## body-centered cubic Ra
GGA-PBEsol results
density of states within about 0.2 eV of the Fermi level: 1.136 states/eV per atom
mean Fermi velocity: 3.880 10⁵ m/s

## TiTaCN (R3m)
GGA-PBEsol results
formation energy: -1.22 eV per atom

## (100) HfTiGeSi3 surface (No. 5), 6.5 Å thick film
GGA-PBE results
mean distance to the nearest neighbour: 2.597 Å
distance between the film's outermost nuclei: 4.475 Å
shortest distance between two atoms: 2.544 Å

## Ag2O3 (No. 43)
GGA-PBE results
lattice constant a: 10.58 Å
lattice constant b: 12.95 Å
lattice constant c: 3.868 Å
experimental value: a = 10.49, b = 12.869, c = 3.664 Å (diffraction, on the paper's own axes)